Calculated properties

We ran r²SCAN on Mo₃Si₂N₆ in P3̄m1, no. 164 and found that its volume is 10.3 Å³/atom.
We ran HSE on Lu2HgF8 in Cmcm and found that its volume is 16.7 Å³/atom.
When Na₂AgP in P6₃/mmc, no. 194 is calculated with HSE, the volume is 20.4 Å³/atom.
When TlCdVO₄ in P1, no. 1 is calculated with r²SCAN, the volume is 18.2 Å³/atom.
When SrThAs2 in I41/amd is calculated with r²SCAN, the volume is 29.3 Å³/atom.
We ran r²SCAN on BiAlTeO₆ in P312, no. 149 and found that its volume is 12.4 Å³/atom.
When RhIr₂Te₃Cl₃ in Cmc2₁, no. 36 is calculated with r2SCAN+D4, the volume is 23.8 Å³/atom.
When KSc(SO₄)₂ in R3, no. 146 is calculated with PBE0, the volume is 14.5 Å³/atom.
We ran r²SCAN on Rb₂SiF₆ in Fm3̄m, no. 225 and found that its volume is 16.5 Å³/atom.
We ran r2SCAN+U on K₂Fe₂Sn₃O₁₀ in R3, no. 146 and found that its volume is 13.5 Å³/atom.
We ran r²SCAN on RbMn2CuAs2 in I4/mmm and found that its volume is 23.6 Å³/atom.
When tetragonal TlInTe2 in I4/mcm is calculated with r2SCAN+rVV10, the volume is 32.8 Å³/atom. In experiments on it, the volume is 32.28 Å³/atom (diffraction).
We ran r²SCAN on Cr3Si-type Mo₃Sn and found that its volume is 16.5 Å³/atom.
We ran r2SCAN+D4 on C₂H₂NI in Cm, no. 8 and found that its volume is 16.3 Å³/atom.
We ran r²SCAN on CoMn2TaO6 in Ibca and found that its volume is 11.3 Å³/atom.
When Be₂BC in R3̄m, no. 166 is calculated with r2SCAN+rVV10, the volume is 6.7 Å³/atom.
When MgNi₂Bi₄ in Cmcm, no. 63 is calculated with r2SCAN+rVV10, the volume is 23.9 Å³/atom.
We ran r²SCAN on Ti₃CoB₂ in P3m1, no. 156 and found that its volume is 12.1 Å³/atom.
When CuF₄ in Fdd2, no. 43 is calculated with r2SCAN+rVV10, the volume is 10.8 Å³/atom.
We ran r²SCAN on Tl₄MnS₃ in P3m1, no. 156 and found that its volume is 28.4 Å³/atom.
When Sc₄ZrAlSi₄ in Amm2, no. 38 is calculated with GGA-PBE, the volume is 18.6 Å³/atom.
We ran r2SCAN+rVV10 on KIn₃S₄ in I422, no. 97 and found that its volume is 24.8 Å³/atom.
We ran r²SCAN on RbAg₄As₂ in R3̄m, no. 166 and found that its volume is 23.3 Å³/atom.
We ran r²SCAN on L12 Ni₃Pt and found that its volume is 11.9 Å³/atom.
We ran HSE06+D3 on Pt₂GeS₆ in P3̄1m, no. 162 and found that its volume is 18.1 Å³/atom.
We ran r²SCAN on Be11C4N2 in P63mc and found that its volume is 6.8 Å³/atom.
We ran r2SCAN+rVV10 on K3TlP2 in Ibam and found that its volume is 35.3 Å³/atom.
When ThMn2Ni2Cu in P6/mmm is calculated with GGA-PBE, the volume is 15.3 Å³/atom.
When CsLu₂F₇ in Cmmm, no. 65 is calculated with HSE, the volume is 17.2 Å³/atom.
When CsSnI2Cl in Cm is calculated with r²SCAN, the volume is 44.5 Å³/atom.
When LaPtAuSn in F4̄3m, no. 216 is calculated with GGA-PBE, the volume is 22.9 Å³/atom.
When Ca₂CdN₂ in I4/mmm, no. 139 is calculated with r²SCAN, the volume is 17.1 Å³/atom.